Computed values

Q: What does HSE06 hybrid DFT give for Ba<sub>3</sub>Bi<sub>2</sub>O<sub>6</sub> in I4/mmm, No. 139?
A: The computed minimum direct energy gap is 1.67 eV.

Q: What does HSE06 hybrid DFT give for KAgO in I4/mmm, No. 139?
A: The computed minimum direct energy gap is 2.90 eV, the mass density is 3.99 g/cc and the formation energy with respect to competing phases is -83 meV per atom.
In experiments on KAgO (tetragonal, I-4), the density is 4.04 g/cm³ (X-ray density).

Q: What does r2SCAN+U give for FeAsO3 in R-3?
A: The computed minimum direct energy gap is 1.70 eV.

Q: What does HSE06 hybrid DFT give for Na2BaBi3TcO13 in P-3?
A: The computed minimum direct energy gap is 2.79 eV and the computed band-gap energy (incl. SOC) is 2.77 eV.

Task: estimate the r2SCAN meta-GGA result for orthorhombic LaGaO<sub>3</sub> in Pnma, No. 62.
Answer: computed minimum direct energy gap 4.51 eV and computed band-gap energy (incl. SOC) 4.39 eV
Experimentally, it has a band gap of 4.4 eV (orthorhombic perovskite) and a band gap of 4.4 eV.

Task: estimate the r2SCAN meta-GGA result for CaY4O4TeF4 in P4/mmm.
Answer: computed minimum direct energy gap 2.82 eV

Task: estimate the HSE06 hybrid DFT result for CaLaAlHfO<sub>6</sub> in P2<sub>1</sub>, No. 4.
Answer: computed minimum direct energy gap 6.69 eV

Q: What does HSE06 hybrid DFT give for NaLiMgSnSe<sub>4</sub> in I-4, No. 82?
A: The computed minimum direct energy gap is 2.95 eV and the computed band-gap energy (incl. SOC) is 2.86 eV.

Task: estimate the r2SCAN+rVV10 result for Rb<sub>4</sub>Sr<sub>2</sub>ZrNbO<sub>7</sub>N in P1, No. 1.
Answer: computed minimum direct energy gap 3.32 eV

Q: What does HSE06 hybrid DFT give for Y<sub>7</sub>Cu<sub>3</sub>Te<sub>12</sub> in P1, No. 1?
A: The computed minimum direct energy gap is 1.77 eV and the computed band-gap energy (incl. SOC) is 0.71 eV.

Task: estimate the HSE06 hybrid DFT result for La<sub>2</sub>MoO<sub>6</sub> in I-42m, No. 121.
Answer: computed minimum direct energy gap 5.31 eV, mass density 5.26 g/cc and formation energy with respect to competing phases 63 meV per atom
When it is measured, the band gap is 3.65 eV (powder, absorption edge from reflection spectrum).

Task: estimate the HSE06 hybrid DFT result for Li<sub>2</sub>GdScNb<sub>20</sub>O<sub>32</sub> in P1, No. 1.
Answer: computed minimum direct energy gap 1.15 eV

Task: estimate the HSE06 hybrid DFT result for CaB<sub>2</sub>O<sub>4</sub> in I-4, No. 82.
Answer: computed minimum direct energy gap 8.70 eV, mass density 3.16 g/cc and formation energy with respect to competing phases 91 meV per atom
Measurements on CaB2O4 (calciborite, Pccn) find a density of 2.88 g/cm³.

Task: estimate the HSE06 hybrid DFT result for ordered Sn<sub>0.75</sub>Ge<sub>0.25</sub>Se in Pmc2<sub>1</sub>, No. 26.
Answer: computed minimum direct energy gap 1.40 eV and computed band-gap energy (incl. SOC) 1.09 eV

Q: What does HSE06 hybrid DFT give for perovskite YGaO3 in Pnma?
A: The computed minimum direct energy gap is 5.82 eV and the computed band-gap energy (incl. SOC) is 5.81 eV.

Q: What does r2SCAN meta-GGA give for Bi<sub>2</sub>TiWO<sub>8</sub> in P222<sub>1</sub>, No. 17?
A: The computed minimum direct energy gap is 3.05 eV.

Q: What does HSE06 hybrid DFT give for K<sub>2</sub>CdThS<sub>4</sub> in P2/m, No. 10?
A: The computed minimum direct energy gap is 3.11 eV and the computed band-gap energy (incl. SOC) is 2.92 eV.

Q: What does HSE06 hybrid DFT give for In5SbAs2P2 in C2?
A: The computed minimum direct energy gap is 0.71 eV and the computed band-gap energy (incl. SOC) is 0.61 eV.

Q: What does HSE06 hybrid DFT give for CdGa<sub>2</sub>Se<sub>4</sub> in R3, No. 146?
A: The computed minimum direct energy gap is 2.39 eV and the computed band-gap energy (incl. SOC) is 2.27 eV.
As measured, CdGa2Se4 (I-4) has a smallest direct gap of 2.5 eV (photoconductivity). As measured, CdGa2Se4 (defect chalcopyrite, I-4) has a band gap of 2.32 eV (direct, unpolarized optical absorption).

Q: What does HSE06 hybrid DFT give for Li<sub>3</sub>TlTiSe<sub>4</sub> in Pnma, No. 62?
A: The computed minimum direct energy gap is 2.80 eV and the computed band-gap energy (incl. SOC) is 2.57 eV.

Task: estimate the HSE06 hybrid DFT result for B2SeS in P2/m.
Answer: computed minimum direct energy gap 4.02 eV, computed band-gap energy (incl. SOC) 3.84 eV, mass density 3.08 g/cc and formation energy with respect to competing phases 27 meV per atom

Q: What does HSE06 hybrid DFT give for LiHgGaS<sub>3</sub> in Cc, No. 9?
A: The computed minimum direct energy gap is 2.82 eV, the computed band-gap energy (incl. SOC) is 2.80 eV, the mass density is 4.72 g/cc and the formation energy with respect to competing phases is 12 meV per atom.

Task: estimate the HSE06 hybrid DFT result for Pb<sub>2</sub>Ta<sub>2</sub>O<sub>7</sub> in Cmc2<sub>1</sub>, No. 36.
Answer: computed minimum direct energy gap 4.12 eV

Q: What does HSE06 hybrid DFT give for Ca<sub>8</sub>AuB<sub>5</sub>N<sub>10</sub> in P4/mmm, No. 123?
A: The computed minimum direct energy gap is 2.90 eV and the computed band-gap energy (incl. SOC) is 2.17 eV.